DFT results

At the revPBE level, intermetallic TiNbAl4(0 1 0) (Amm2) (3.9 Å slab) shows a D(E) averaged from about 0.2 eV below to about 0.2 eV above E_F of 0.953 states/eV per atom.
At the r2SCAN meta-GGA level, the (001) surface of fcc La (Fm-3m) (7.7 Å film) shows an average nearest-neighbor distance of 3.522 angstrom, a film thickness (nucleus to nucleus) of 4.667 angstrom and a smallest interatomic separation of 3.522 angstrom.
At the GGA-PBEsol level, Ga2AsSb(11-20) (R3m) (6.3 Å slab) shows an E_surf of 0.60 J m⁻².
According to PBE+D3(BJ), Se on the Te site in WVS2Te2 (P-6m2) (1 in every 8 substituted) has a substitution energy E_sub of -0.84 eV.
At the GGA-PBE level, a neutral Pt interstitial in PtCuAl3 (P-3m1) (30-atom cell) shows a largest displacement of a host atom of 2.851 angstrom.
According to AM05, K4HgAsP (R3m) has an E_f of -0.46 eV/atom.
At the PBE+D3(BJ) level, a two-dimensional crystal of NbSnS4 (niobium tin sulfide) (C2/m) (2 ML) shows an electron work function of 5.69 eV.
According to HSE06+D3(BJ), the (0 0 1) facet of AgP2 (silver phosphide) (P2_1/c) (10.7 Å slab) (remark: doubtful: the step to a band edge, which was taken from another method's bands, may not hold here) has an E_vac − E_VBM of 5.40 eV.
At the AM05 level, the (10-10) facet of MnFeTe2 (manganese iron telluride) (P-3m1) (7.0 Å slab) shows a calculated band gap E_g of 0.00 eV.
At the PET-OMat-S+D3(BJ) (machine-learned potential) level, MnReS4 (manganese rhenium sulfide) (P-1) shows a mean atomic volume of 16.7 Å³/atom.
At the GGA-PBEsol level, intermetallic Fe2PtNi3 (P4/mmm) shows an a of 2.564 angstrom, a c lattice constant of 10.57 angstrom, a calculated density of 11.53 g/cm^3, an average nearest-neighbor distance of 2.493 angstrom and a smallest interatomic separation of 2.478 angstrom.
According to GGA-PBEsol, a neutral Zn vacancy (site 4 of 4) in Zn4TeSe3 (R3m) (simulation box of 32 atoms) (remark: doubtful) has a calculated largest energy gap near the Fermi level of 0.890 eV.
According to GGA-PBE, intermetallic Cu2Al3 (P-3m1) has an a of 4.149 angstrom and a c lattice constant of 5.053 angstrom. Experiment gives it a = 4.106, c = 5.094 Å (τ3).
At the GFN1-xTB (tight binding) level, NbW2MoSe8 (niobium tungsten molybdenum selenide) (P-6m2) shows a D(E) averaged from about 0.4 eV below to about 0.4 eV above E_F of 0.298 states/eV per atom.
At the PBE+D3(BJ) level, In2Sb2Se3Te3 (Cm) shows a mean atomic volume of 28.4 Å³/atom.
At the r2SCAN meta-GGA level, neutral Cu in an interstitial position in wurtzite CdO (simulation box of 36 atoms) shows a calculated largest energy gap near the Fermi level of 0.364 eV and a calculated gap between the highest occupied and lowest unoccupied levels of 0.000 eV. Measurements on undoped CdO (phase not stated) find a band gap of 0.84 eV (100 K, indirect, thermoreflectance).
According to GGA-PBEsol, Te2Se (C2) has an a of 7.230 angstrom, a lattice parameter b of 4.236 angstrom and a c lattice constant of 5.680 angstrom.
According to GGA-PBEsol, P substituting for S in a sheet of MoS2 (7.14% P) has a total spin moment m_s of the cell of 0.989 μ_B and a largest on-site spin moment of 0.096 μ_B.
According to PBE0@PBE, the (11-20) surface of SnGeSSe (R3m) (6.0 Å film) has a calculated band gap E_g of 1.91 eV.
According to GGA-PBE, a neutral P vacancy (site 2 of 5) in Ga3Al3P5As (P1) (simulation box of 24 atoms) has a calculated gap between the highest occupied and lowest unoccupied levels of 0.000 eV.
At the PBE0@PBE level, the (11-20) surface of Al2O3 (R-3) (7.2 Å film) shows a calculated direct band gap of 6.108 eV. Measurements on bulk Al2O3 (R-3c) find a band gap of 8.8 eV.
According to GGA-PBEsol, cubic LaTiO3 (Pm-3m) has a D(E) averaged from about 0.4 eV below to about 0.4 eV above E_F of 0.361 states/eV per atom.
At the GGA-PBEsol level, GeTi2O6(0 0 1) (C2) (11.9 Å slab) shows an E_surf of 1.56 J m⁻².
According to rVV10, a two-dimensional crystal of HfTiS2Se2 (P2/m) (2 ML) has a cleavage energy E_cl of 0.41 J m⁻².
At the GGA-PBE level, Mg2ZnHgSeTe3 (Aem2) shows a m_h* (harmonic average over directions) of 0.223 mₑ and a formation energy referenced to the Pmm2 phases of Mg2Hg2SeTe3 and Mg2Zn2SeTe3 of -3.097 meV atom⁻¹.
At the rVV10 level, α-LiFeO2-type LiInO2(1 1 0) (4.6 Å slab) (remark: doubtful: it includes the strain energy of another functional's geometry) shows an E_surf of 1.70 J m⁻².
According to GGA-PBEsol, intermetallic Ag3Cd(0001) (P6_3/mmc) (4.8 Å slab) has an electron work function of 4.57 eV.
At the LAK level, the (100) surface of SiO2 (Pna21) (5.1 Å film) shows a conduction band minimum below the vacuum level of 2.77 eV. Experimentally, SiO2 (amorphous) has an electron affinity of 0.9 eV (298 K).
According to PET-OMat-S (machine-learned potential), diamond cubic Si has a v_L (polycrystal) of 8.528 km/s, a polycrystalline transverse sound velocity of 5.118 km/s and a θ_D from elastic constants of 616.7 K. Measurements on it find a longitudinal speed of sound of 9 km/s (anisotropic), a transverse speed of sound of 5420 m/s (average value) and a Debye temperature of 647 K (diamond, 0 K).
According to HSE06@PBE, the (11-20) surface of Al2PAs (P3m1) (9.8 Å film) has an E_vac − E_VBM of 5.98 eV.
According to HSE06+D3(BJ), the (010) surface of Ga3AsSb2 (Imm2) (19.0 Å film) has a conduction band minimum below the vacuum level of 3.94 eV.
At the GGA-PBEsol level, the (11-20) surface of HfMoN2 (P-6m2) (4.4 Å film) shows an electron work function of 3.94 eV.